Calculated properties

1. RhPtNi2Cu4 [Fmm2]: r2SCAN-L net magnetic moment μ 0.22 μ_B/atom
2. MnAlPb [Pnma]: HSEsol net magnetic moment μ 1.31 μ_B/atom
3. tantalum vanadium molybdenum oxide (TaV2MoO6) [R3], external pressure of 5 GPa: WC (remark: doubtful) net magnetic moment μ 0.30 μ_B/atom
4. L21 Ru2SiV, external pressure of 5 GPa: WC (remark: not the ground state) net magnetic moment μ 0.21 μ_B/atom
5. VTl2F4 [I4/mmm], +1.6% biaxial strain in the (001) plane: AM05+U net magnetic moment μ 0.43 μ_B/atom
6. NbNiCo4 [F-43m]: TM net magnetic moment μ 0.84 μ_B/atom
7. Ni-Zn-Cu compound NiZn4Cu2 [I4/mmm], in the unit cell of NiAu4Cu2: PBEsol net magnetic moment μ 0.00 μ_B/atom
8. Tl2MnCl5Br [I4mm]: PBEsol net magnetic moment μ 0.33 μ_B/atom
9. MnAu [P4/mmm]: r2SCAN+rVV10 net magnetic moment μ 0.00 μ_B/atom
10. NdRhIn2 [Cmcm]: PBEsol net magnetic moment μ 0.84 μ_B/atom
11. Mn2Ge [P63/mmc], -1% biaxial strain in the (0001) plane: rev-vdW-DF2 net magnetic moment μ 1.35 μ_B/atom
12. GeNiO3 [R-3]: r2SCAN+SOC net magnetic moment μ 0.40 μ_B/atom
13. Gd-Rh-In compound GdRh2In [I4/mmm]: HSE06 net magnetic moment μ 1.77 μ_B/atom
14. Mn-Pb-Al compound MnPbAl2 [I4/mmm], in the unit cell of MnGaAl2: LDA net magnetic moment μ 0.50 μ_B/atom
15. VNiC [P-62m]: LDA net magnetic moment μ 0.00 μ_B/atom
16. Heusler TiCo2Sn [Fm-3m]: HSE12 (remark: doubtful) net magnetic moment μ 0.52 μ_B/atom [measured: saturation moment per atom 0.49 μB (full Heusler)]
17. cesium osmium fluoride (CsOsF6) [R-3], -3% [1-100] uniaxial strain: r2SCAN0 net magnetic moment μ 0.38 μ_B/atom
18. Ni-Pt compound NiPt3 [Pm-3m], in the unit cell of TaPt3: PBEsol net magnetic moment μ 0.36 μ_B/atom
19. scandium vanadium oxide (Sc3VO6) [R3]: BLYP net magnetic moment μ 0.20 μ_B/atom
20. C6CrTa2Ti2V [C2]: r²SCAN (remark: doubtful) net magnetic moment μ 0.10 μ_B/atom
21. Rh-Cu-Ag compound RhCuAg4 [Pmmm]: HSE06 net magnetic moment μ 0.16 μ_B/atom
22. iron cobalt germanide (Fe2CoGe) [P4/mmm], biaxial ε∥ = +1%, (100) plane: LDA (VWN) net magnetic moment μ 1.31 μ_B/atom [measured: unstrained Fe2CoGe (F-43m): saturation moment per atom 1.25 μB (polycrystal, 5 K, SQUID magnetometry at 5 T)]
23. Pd-Co compound PdCo8 [I4/mmm], biaxial ε∥ = +1%, (001) plane: optB88-vdW net magnetic moment μ 1.50 μ_B/atom
24. potassium chromium hydride (K2CrH5) [P4/mmm]: PBEsol (remark: not the ground state) net magnetic moment μ 0.38 μ_B/atom
25. 1T-MnSe2 [P-3m1]: LDA net magnetic moment μ 0.92 μ_B/atom [measured: MnSe2 (P-3m1): saturation moment per atom 1.3 μB (monolayer, film, approximate, MBE-grown on GaSe-seeded GaAs)]
26. half-Heusler CoMnTe, +3% [111] uniaxial strain: PBEsol net magnetic moment μ 1.33 μ_B/atom
27. Br2CuF2K2 [C2/m]: BEEF-vdW net magnetic moment μ 0.14 μ_B/atom
28. rock-salt CCr: PBEsol net magnetic moment μ 0.29 μ_B/atom
29. erbium aluminum oxide (ErAlO3) [R-3c]: r2SCANh net magnetic moment μ 0.60 μ_B/atom
30. iron gallium silicide (Fe3GaSi2) [P6/mmm], biaxial ε∥ = +0.8%, (0001) plane: AM05 net magnetic moment μ 0.00 μ_B/atom
31. Cs2VMnF6 [Fm-3m]: HLE16 net magnetic moment μ 0.20 μ_B/atom
32. barium strontium iron sulfide (BaSrFe2S6) [Fm-3m]: PBEsol+SOC net magnetic moment μ 0.68 μ_B/atom